| crystal | symmetry | experimental value | functional | remark | net magnetic moment μ [μ_B/atom] |
|---|---|---|---|---|---|
| TlCr5Se8 | C2/m, #12 | - | optB88-vdW | - | 0.21 |
| Bi2MnTe4 | R-3m, #166 | - | revPBE | it relaxed far from the starting structure; in its own antiferromagnetic order | 0.00 |
| hexagonal Sc3In | - | saturation moment per atom = 0.0413 μB | B3LYP | - | 0.38 |
| CeNi2Al3 | P6/mmm, #191 | - | r2SCAN+rVV10 | in its own antiferromagnetic order | 0.00 |
| MoPt2-type VPt2 | Immm, #71 | - | B3LYP | in its own antiferromagnetic order | 0.00 |
| MgNi3C | Pm-3m, #221 | - | r2SCANh | - | 0.17 |
| full-Heusler Rh2MnGe | - | net moment = 1.16 μB/atom | PBE+D3 | in its own antiferromagnetic order | 0.00 |
| Ba2GdInSe5 | Cmc21, #36 | - | RPBE | in its own antiferromagnetic order | 0.00 |
| MnPd | Pm-3m, #221 | - | HSE06+D3 | in its own antiferromagnetic order | 0.00 |
| orthoferrite SmFeO3 | Pnma | saturation moment per atom = 0.0082 μB (orthoferrite, in a saturating field, weak ferromagnetic moment of canted antiferromagnet) | BEEF-vdW | in its own antiferromagnetic order; 4f moments left out | 0.00 |
| Heusler Mn2VGa | Fm-3m | saturation moment per atom = 0.45 μB (polycrystal, 5 K, SQUID VSM magnetisation) | optB88-vdW | - | 0.49 |
| chalcopyrite MnGeAs2 | - | - | LAK | in its own antiferromagnetic order | 0.00 |
| Heusler Ni2TiSn | - | - | vdW-DF2 | - | 0.00 |
| CeN | Fm-3m, #225 | - | OFR2 | - | 0.27 |
| EuGa2Se4 | Fddd, #70 | - | RPBE | - | 0.00 |
| tetragonal CsO2 | I4/mmm, #139 | - | DFT (LDA) | - | 0.33 |
| dhcp La | P63/mmc, #194 | - | r2SCAN0 | - | 0.00 |
| Mo3Sb7 | Im-3m | - | revTPSS | - | 0.00 |
| CsCeCdSe3 | Cmcm, #63 | - | DFT (LDA) | - | 0.17 |
| hexagonal Mn3Ge | P63/mmc, #194 | Mn3Ge (D0_22, I4/mmm): saturation moment per atom = 0.23 μB (298 K, composition Mn3.4Ge) | r2SCAN+D4 | - | 0.65 |
| EuVO4 | I41/amd | - | r2SCAN+D3 | - | 1.00 |
| MnB4 | P21/c, #14 | - | HSEsol | in its own antiferromagnetic order | 0.00 |
| MoBr3 | Pmmn, #59 | - | vdW-DF2 | in its own antiferromagnetic order | 0.00 |
| ferberite (FeWO4) | - | - | rev-vdW-DF2 | in its own antiferromagnetic order | 0.00 |
| BaNiF4 | Cmc21, #36 | - | DFT (LDA) | in its own antiferromagnetic order | 0.00 |
| CsCl-type ScIr | - | - | B3LYP | - | 0.00 |
| potassium blue bronze (K3Mo10O30) | - | - | r2SCAN+U | - | 0.02 |
| alpha-MnMoO4 | C2/m, #12 | - | RPBE | in its own antiferromagnetic order | 0.00 |
| BaCuB2O5 | C2, #5 | - | r2SCAN+D4 | - | 0.11 |
| Ni2P | P-62m | - | optB88-vdW | - | 0.00 |
| Cr2O3 | R-3c | - | LAK | in its own antiferromagnetic order | 0.00 |
| FeO | Fm-3m, #225 | - | DFT (PBE) | in its own antiferromagnetic order | 0.00 |